MACE-MPA-0 (machine-learned potential) run on tetragonal lead titanate (space group P4mm) (remark: doubtful: it relaxed to a cell whose proportions differ from the given one's by over 8%) finished: mean atomic volume = 14.4 Å3/atom [experimental value: volume = 12.63 Å³/atom (diffraction)]
PET-OMat-S (machine-learned potential) run on InTe (space group Fm-3m), at 6 GPa finished: mean atomic volume = 27.9 Å3/atom [experimental value: InTe (Fm-3m) at ambient pressure: volume = 29.22 Å³/atom (diffraction)]
WC run on Heusler AlRu2Nb finished: calculated Eg = 0.00 eV
r²SCAN run on tetragonal potassium tetrabromoplatinate(II) (K2PtBr4) (space group P4/mmm) finished: mean atomic volume = 34.0 Å3/atom
PET-OMAD-S (machine-learned potential) run on B2 NiAl (space group Pm-3m), at 7.5 GPa finished: GH = 72.75 GPa, VRH-averaged elastic modulus E = 193.6 GPa, elastic tensor component C11 = 228.7 GPa, elastic tensor component C12 = 170.9 GPa, elastic tensor component C44 = 132.5 GPa, Voigt-Reuss-Hill Poisson ratio ν_VRH = 0.330 [experimental value: NiAl (Pm-3m) at ambient pressure: Poisson's ratio = 0.313 (polycrystal, 295 K); NiAl (B2, Pm-3m) at ambient pressure: shear modulus = 71.5 GPa (298 K), C12 = 143 GPa (single crystal, 298 K), C44 = 112.1 GPa; NiAl (Pm-3m) at ambient pressure: Young's modulus = 195 GPa (single crystal, scanning acoustic microscopy and depth-sensing indentation), C11 = 212 GPa]
PW91 run on sphalerite (zinc sulfide), at 4.5 GPa finished: orientationally averaged effective hole mass (harmonic average) = 0.373 m_e [experimental value: ZnS (zincblende, F-43m) at ambient pressure: hole mass = 0.59 m_e (300 K)]
GGA-PBEsol run on kotulskite (palladium monotelluride) (remark: doubtful) finished: intraband plasma energy for polarisation parallel to the basal plane = 5.397 eV
GGA-PBEsol run on LiScS2 (space group R-3m), +2.25% uniaxial strain along [1-100], other dimensions held finished: mean nearest-neighbour distance = 2.579 Å, minimum distance from S to its nearest neighbors = 2.564 Å, longest S bond length in the first coordination shell = 2.662 Å
GGA-PBEsol run on cubic Au5Nb3 (space group Im-3m) finished: mass density = 15.05 g cm⁻³, mean nearest-neighbour distance = 2.829 Å, unit-cell parameter a = 6.533 Å, avg. distance from Nb to its 8 NNs = 2.829 Å, avg. distance from Au to its 8 NNs = 2.829 Å
GGA-PBE run on γ-copper(I) iodide (space group F-43m) finished: longitudinal acoustic velocity (polycrystalline average) = 3.223 km s⁻¹, polycrystalline transverse sound velocity = 1.611 km s⁻¹, Debye temperature (elastic) = 176.1 K [experimental value: longitudinal speed of sound = 2.797 km/s (zincblende, single crystal, 300 K, Hill average of single-crystal constants, ultrasonic pulse), Debye temperature = 168 K (polycrystal, calorimetric, adiabatic calorimetry from 5 K)]
GGA-PBEsol run on tetragonal rhodium disulfide (RhS2) (space group P4_2/mnm) finished: wavenumber of the lowest-lying optical phonon at the Brillouin zone centre (negative if imaginary) = -145.5 cm-1
GGA-PBEsol run on cubic boron nitride (BN) (space group F-43m), -1% biaxial strain in the (001) plane finished: orientationally averaged effective hole mass (harmonic average) = 0.517 m_e, GH = 400.5 GPa, VRH-averaged elastic modulus E = 905.3 GPa, strain energy = 3.373 meV atom⁻¹, mean in-plane stress σ∥ (positive = tensile) = -9.247 GPa [experimental value: unstrained BN (cubic, F-43m): shear modulus = 409 GPa, Young's modulus = 850 GPa (polycrystal, bulk, 100 nm indent depth, nanoindentation)]
GGA-PBEsol run on YGa2 (space group P6/mmm) (remark: without LO-TO splitting) finished: top zone-centre optical mode = 275 cm-1
WC run on tetragonal ZnCd2SeTe2 (space group I-4m2) finished: electron effective mass m* = 0.05 m_e
HSE06@PBE run on ZrSiC2 (space group P3m1), +2.4% uniaxial strain along [11-20], other dimensions held finished: calculated Eg (direct) = 1.727 eV
EAM (force field) run on NiCu2Al (space group F-43m) finished: mean atomic volume = 13.0 Å3/atom
PET-MAD-S 1.6+D3(BJ) (machine-learned potential) run on ZnGeN2 (space group R-3m) finished: compression modulus = 226 GPa
GGA-PBE run on tetragonal Pd3Mo (space group I4/mmm), on the lattice of NbPd3 finished: N(E) within ~0.2 eV of EF = 0.859 states/eV per atom, average vF = 3.416 10⁵ m/s
PET-OMat-S (machine-learned potential) run on zinc telluride (ZnTe) finished: mean atomic volume = 29.5 Å3/atom [experimental value: volume = 28.22 Å³/atom (diffraction)]
PBE+SOC run on Nb3Ag (space group Pm-3m) finished: enthalpy of formation = 0.25 eV per atom
MS2 run on cubic AgCu3I4 (space group P-43m) finished: calculated Eg = 1.33 eV
MEAM (force field) run on B2 PdCu (space group Pm-3m), +1.2% biaxial strain in the (001) plane finished: wavenumber of the lowest-lying optical phonon at the Brillouin zone centre (negative if imaginary) = 169.8 cm-1
PBE+D3 run on dolomite MgCaC2O6 (space group R-3) finished: mean atomic volume = 11.1 Å3/atom [experimental value: volume = 10.72 Å³/atom (diffraction)]
GGA-PBE run on CsCl-type LiAg (space group Pm-3m) finished: mean atomic volume = 16.0 Å3/atom [experimental value: volume = 15.90 Å³/atom (diffraction)]